First-principles data

According to DFT-r2SCAN, Ba₃V₄Ag₃ (P2₁/m) has a volumetric mass density of 5.62 g/cm3, a signed distance to the hull of all other phases (positive above) of 233 meV/atom, an atomization energy per atom of 3.27 eV per atom and a N(EF) of 0.78 per eV per atom.
According to DFT-r2SCAN, TaC (P6₃/mmc) (nonmagnetic calculation) has a modulus of rigidity of 192 GPa and an E of 485 GPa. In the lab, TaC (Fm-3m) shows a shear modulus of 216 GPa (room-temperature experiment of Brown et al. 1966) and a Young's modulus of 560 GPa.